DFT results

BrLaO [P4/nmm], structure relaxed at the r²SCAN level
functional: r2SCAN0
theoretical Eg (direct): 6.37 eV
experiment: band gap = 5.35 eV (powder, diffuse reflectance)

rock-salt IRb
functional: MS2
theoretical Eg (direct): 4.48 eV
experiment: band gap = 6.1 eV (rocksalt)

chalcopyrite CdGeP2 [I-42d], structure relaxed at the r²SCAN level
functional: G0W0 from HSE06
theoretical Eg (direct): 1.82 eV
experiment: band gap = 1.72 eV (chalcopyrite, 300 K, direct, undoped)

Ba4Cl2Ge3S9 [P63], r2SCAN+rVV10 optimized structure
functional: HSE06 with spin-orbit coupling
theoretical Eg (direct): 3.80 eV
experiment: band gap = 2.91 eV (hexagonal)

As2Mn2Zn [P-3m1]
functional: HSE06+D3
remark: D3 may have made this false
theoretical Eg (direct): 1.30 eV

GaF3 [R-3c], on the r2SCAN structure
functional: an optimally tuned hybrid with spin-orbit coupling
theoretical Eg (direct): 10.91 eV
experiment: band gap = 9.8 eV

defect stannite HgIn2Te4
functional: HSE06+D3
theoretical Eg (direct): 1.27 eV
experiment: band gap = 0.9 eV (defect stannite, single crystal, 300 K, direct, E perpendicular to c, electroreflectance)

F3MnNa [Pnma]
functional: OFR2
theoretical Eg (direct): 2.40 eV

MgO [Fm-3m], structure relaxed at the r²SCAN level
functional: DD-r2SCANH
theoretical Eg (direct): 8.63 eV
experiment: band gap = 7.8 eV

K3SmGa3B12S12I [P6322], on the r2SCAN structure
functional: G0W0 from r2SCAN
remark: 4f levels left out
theoretical Eg (direct): 4.27 eV
experiment: optical gap = 2.35 eV (diffuse reflectance)

CsCl-type ClTl, r2SCAN+rVV10 optimized structure
functional: QSGW with the vertex
theoretical Eg (direct): 3.91 eV
experiment: smallest direct gap = 3.41 eV (CsCl structure, 4.2 K, X6+ to X6-)

zhangpeishanite (BaClF)
functional: PBE0
theoretical Eg (direct): 7.59 eV

Nb2S11Tl4 [P-1]
functional: r2SCANh
theoretical Eg (direct): 2.02 eV

spinel Cr2S4Zn [Fd-3m]
functional: HSEsol
theoretical Eg (direct): 1.59 eV

Ba3Dy2P4S16 [Pbcn], structure relaxed at the r²SCAN level
functional: HSE06 hybrid DFT
remark: 4f levels left out
theoretical Eg (direct): 3.41 eV

Cs2AgBiBr6 [Fm-3m], on the r2SCAN+rVV10 structure
functional: mBJ
theoretical Eg (direct): 3.12 eV
experiment: Cs2AgBiBr6 (Fm-3m): smallest direct gap = 2.5 eV (film, optical absorption)